Calculated properties

* CdI2-type FeI2: GGA-PBE density of states within about 0.2 eV of the Fermi energy 1.007 states/eV per atom, average vF 1.112 10⁵ m/s, spin polarization near the Fermi level -99.32 %, largest single-site spin moment (m_max) 3.400 Bohr magnetons; vs measured: ordered moment = 3.7 μB (CdI2 type, for Fe)
* Li2 O2 Pd1 (space group C2): GGA-PBE V/N 10.8 A^3/atom; vs measured: Li2 O2 Pd1 (Immm): volume = 10.41 Å³/atom (diffraction)
* In1 N4 Sc2 Y1 (space group I-4m2), -3% strain along [110], no Poisson relaxation: GGA-PBE computed Eg^dir 0.629 eV
* C1 Cr1 N2 Ta2 (space group P-6m2): PET-OMat-S (machine-learned potential) K0 277 GPa
* Mg2FeGaO5 (space group Ima2): r²SCAN net magnetization 0.00 μB/atom
* Ca6 Co1 O12 Pd1 Ti2 (space group R32): DFT-LDA (remark: doubtful: a missing or small moment may come from starting with too little spin, or none) density of states within about 0.4 eV of the Fermi energy 0.406 states/eV per atom, spin polarization near the Fermi level -32.62 %, largest single-site spin moment (m_max) 2.528 Bohr magnetons
* C2 Mo1 V1 (space group P4/mmm): PET-MAD-S 1.6 (machine-learned potential) elastic stiffness constant C44 108.3 GPa, ν_VRH 0.279, longitudinal sound velocity vl (polycrystalline) 7.950 km/s, S-wave velocity of the polycrystalline material 4.399 km/s, elastic-constant Debye temperature TD 683.3 K
* GaAlNP (space group Pmm2): PBE+D3(BJ) computed VBM–CBM gap 0.00 eV
* Ca3InCoO6 (space group R-3c): r²SCAN largest single-site spin moment (m_max) 0.000 Bohr magnetons
* Cd1 Se2 Zn1 (space group P3m1): GGA-PBEsol VRH shear modulus G 19.27 GPa, Hill-averaged Young's modulus 51.88 GPa, elastic stiffness constant C11 80.42 GPa, elastic stiffness constant C12 43.73 GPa, elastic stiffness constant C13 38.55 GPa
* Au3 Se2 (space group P-421m): r²SCAN ΔHf 0.15 eV/atom
* Ga1 In1 Sb2 (space group P3m1), (0001) in-plane biaxial strain of -2%: GGA-PBE wavenumber of the lowest-lying optical phonon at the Brillouin zone centre (negative if imaginary) 30.67 cm⁻¹